Computed values

mTASK run on NaMg₂AlSeS₃ (Cm, #8) finished: theoretical smallest valence-to-conduction band gap at the same k-point = 6.032 eV
AM05+U run on lead nickel oxide (PbNiO₃) (Pm3̄m, #221) finished: electronic DOS in a window of about ±0.2 eV centered on the Fermi energy = 0.548 states/eV per atom
PBEsol run on CsPbInCl6 (P312), -1.5% biaxial strain in the (0001) plane finished: theoretical smallest valence-to-conduction band gap at the same k-point = 3.481 eV
N12 run on copper cadmium lead telluride (Cu₂CdPbTe₄) (I4̄2m, #121) finished: theoretical bandgap = 0.00 eV
r2SCAN run on magnesium gold phosphide (MgAuP) (P6₃/mmc, #194), under an applied pressure of 8 GPa finished: lattice parameter a = 4.111 Å, unit cell dimension c = 6.840 Å, ρ_calc = 8.370 g/cm^3, average nearest-neighbour interatomic distance = 2.557 Å, shortest Au nearest-neighbour distance = 2.373 Å, longest Au–X distance (X = first-shell neighbor) = 2.373 Å
r2SCAN run on Rh₅Cu₃ intermetallic (Cmmm, #65) finished: Debye temperature from elastic constants = 395.8 K
MACE-MPA-0 (machine-learned potential) run on vanadium gallium boride (V₂GaB) (P6₃/mmc, #194), same cell size and shape as V₂GaC finished: C44 = 135.9 GPa, ν (Hill average) = 0.322, longitudinal sound speed in the polycrystalline material = 6.963 km/s, vt (polycrystal) = 3.570 km/s, Debye temperature from elastic constants = 520.5 K
HSE06 run on wurtzite-derived beta-CuGaO₂, -2.4% (010) biaxial strain (remark: doubtful) finished: theoretical smallest valence-to-conduction band gap at the same k-point = 1.147 eV [experimental value: CuGaO2 (Pna21): optical gap = 1.47 eV (at an unstated temperature, by diffuse reflectance, on a powder)]
rVV10 run on C23H11F5Se2S2 (P-1) finished: K0 = 13 GPa
PBEsol run on MgSc₂Se₂S₂ (C2, #5) finished: harmonic average of the effective mass of holes over crystal directions = 2.017 m₀, Voigt–Reuss–Hill shear modulus = 7.53 GPa, VRH-averaged elastic modulus E = 20.48 GPa, ν (Hill average) = 0.360, longitudinal sound speed in the polycrystalline material = 3.402 km/s
MS-PBEl run on Mn₂Pt₃Pd₃ intermetallic (P1, #1), same cell size and shape as Mn₂Pt₃Ni₃ finished: theoretical bandgap = 0.00 eV
PBEsol run on B₅PN₂Sb₂ (I4̄m2, #119) finished: formation energy = 0.33 eV atom⁻¹
r2SCAN run on Sr2Ta2O7 (Cmc21), +3% biaxial strain in the (001) plane, other dimensions held (remark: doubtful) finished: harmonic average of the effective mass of holes over crystal directions = 2.654 m₀
r2SCAN run on Zr3VCN3 (P4/mmm), on the lattice of Zr3HfCN3 finished: average nearest-neighbour interatomic distance = 2.299 Å, average nearest-neighbor distance at the 6-coordinate V site = 2.300 Å
r2SCAN run on TiInSn intermetallic (Cmcm, #63), same cell size and shape as ZrInSn finished: electronic DOS in a window of about ±0.2 eV centered on the Fermi energy = 0.617 states/eV per atom
PBEsol run on C15 LaNi₂ finished: electronic DOS in a window of about ±0.2 eV centered on the Fermi energy = 0.597 states/eV per atom
PET-OMAD-S (machine-learned potential) run on hafnium niobium molybdenum arsenide (HfNb₂MoAs₄) (Pmm2, #25) finished: formation energy = -0.70 eV atom⁻¹
PBEsol run on rubidium sodium manganese hydride (RbNaMnH₆) (F4̄3m, #216) finished: formation energy = -0.05 eV atom⁻¹
GW (G0W0 from LDA) run on CuAu-ordered GaP₀.₅As₀.₅ finished: theoretical smallest valence-to-conduction band gap at the same k-point = 1.576 eV [experimental value: GaP0.5As0.5 (alloy, F-43m): smallest direct gap = 2.04 eV (polycrystal, 1e+17 carriers per cm³, 300 K, electroreflectance)]
HSE06+D3 run on C2H3P (Cmc21), at 1.5 GPa finished: theoretical smallest valence-to-conduction band gap at the same k-point = 4.240 eV
LDA run on η-AuSn4 (Ccce), +3.6% shear strain between [001] and [100] finished: electronic DOS in a window of about ±0.2 eV centered on the Fermi energy = 0.430 states/eV per atom, energy difference ΔE with respect to the unstrained lattice = 4.376 meV/atom, shear component of the stress tensor = 1.504 GPa
vdW-DF-cx run on zinc-blende HgS finished: V/N = 26.1 Å³ per atom [experimental value: volume = 25.05 Å³/atom (diffraction)]
MACE-MPA-0 (machine-learned potential) run on rubidium sodium zinc telluride (RbNaZnTe₂) (C2/c, #15) finished: V/N = 36.2 Å³ per atom
SCAN run on LaYSi₂O₇ (C2/m, #12), C2 atomic arrangement with 67% mixed pairs (remark: doubtful: it includes the strain energy of another functional's geometry) finished: relative energy vs. the C2 ordering with 100% heteroatomic pairs = 1.314 meV/atom
vdW-DF-C09 run on zinc niobium fluoride (ZnNbF₆) (Fm3̄m, #225), -1% (001) biaxial strain finished: energy difference ΔE with respect to the unstrained lattice = 2.740 meV/atom, mean in-plane stress (negative in compression) = -2.861 GPa
HSE06 run on In₂B₂As₃Sb (Fmm2, #42), under an applied pressure of 0.5 GPa finished: theoretical bandgap = 0.00 eV
HSE06+D3 run on C6H18AlCl3N2 (Pnma), +1% uniaxial strain along [100] finished: theoretical bandgap = 7.36 eV
PBEsol run on NaCl-type ErP, +3.6% (110) biaxial strain (remark: not the ground state) finished: theoretical bandgap = 0.00 eV
HSE12s run on Pd₃WSSe₄ (P3m1, #156) finished: theoretical bandgap = 0.00 eV
r2SCAN run on ordered PtIn₀.₇₅Al₀.₂₅ (I4/mmm, #139) finished: V/N = 16.9 Å³ per atom
PBEsol run on MgSc₂Ni intermetallic (P4/mmm, #123) finished: V/N = 19.1 Å³ per atom
r2SCAN run on Cu2ZnGeTe4 (I-42m), +1% biaxial strain in the (110) plane, other dimensions held finished: average nearest-neighbour interatomic distance = 2.596 Å, shortest Te nearest-neighbour distance = 2.569 Å, longest Te–X distance (X = first-shell neighbor) = 2.689 Å